| Crystal | Space group | System | Method | Calculated band gap [eV] | expt. |
|---|---|---|---|---|---|
| Cs2TeF6 | P31c | - | HSE06 hybrid DFT | 6.01 | - |
| La(SeO4)Br | Pc | start: HSE06 | GW (G0W0@HSE06) | 5.82 | - |
| PtAu7In2 | Amm2 | spin polarization neglected | r2SCAN meta-GGA | 0.00 | - |
| cesium selenide (Cs2Se) | Pnma | - | HSE06 hybrid DFT | 2.91 | - |
| Ba3Ti3O8 | P-3m1 | - | r2SCAN meta-GGA | 0.36 | - |
| Ba2TaSbO6 | R3 | - | r2SCANh | 3.47 | - |
| CsAgBr2 | Cmcm | - | DD-r2SCANH with spin-orbit coupling | 4.65 | - |
| KMgAs | P4/nmm | - | HSE06 hybrid DFT | 1.93 | - |
| AgCu3Cl4 | C2/m | - | HSE06 hybrid DFT | 3.04 | - |
| SnBrF | Cmce | - | GW (G0W0@r2SCAN) | 4.33 | - |
| Cu2ZrCl6 | C2/m | - | HSE06 hybrid DFT | 3.25 | - |
| Na2BaSi2O6 | P21 | - | an optimally tuned hybrid with spin-orbit coupling | 8.12 | - |
| Cs2NaInSb2 | Ibam | - | r2SCAN+rVV10 | 1.02 | - |
| CuBr3 | P3121 | - | HSE06 hybrid DFT | 0.43 | - |
| AuBr | P42/ncm | - | HSE06 hybrid DFT | 2.50 | - |
| MgIn5 | P-3m1 | - | r2SCAN meta-GGA | 0.00 | - |
| Li4Al6O9 | P3m1 | no spin | r2SCAN meta-GGA | 0.00 | - |
| LaFe4Si3O12 | R-3 | - | r2SCAN+U | 1.53 | - |
| Mg2SbN3 | P42/mnm | - | r2SCAN meta-GGA | 1.94 | - |
| post-aragonite barium carbonate | - | - | HSE06 hybrid DFT | 6.50 | - |
| Cs2CaThO4 | Pnnm | - | r2SCAN meta-GGA | 3.16 | - |
| ThIr3B2 | P6/mmm | - | DFT (PBEsol) | 0.00 | band gap = 0 eV (a metal, no gap) |
| NaMoO2 | P-1 | start: r²SCAN | GW (G0W0@r2SCAN) | 2.01 | - |
| Ba2MnOF5 | Cmmm | - | r2SCAN+U | 0.41 | - |